Calculated properties

formula	symmetry	measured	theory	volume per atom [Å³ per atom]
CsInSb	C2/m, #12	-	r²SCAN+rVV10	37.4
Na2LiAgP2O7	C222_1, #20	-	r²SCAN+rVV10	11.7
HfSiTe	P4/nmm, #129	volume = 21.84 Å³/atom (diffraction)	vdW-DF-cx	21.2
SnTeO4F2	P-42_1m, #113	-	r²SCAN+rVV10	12.3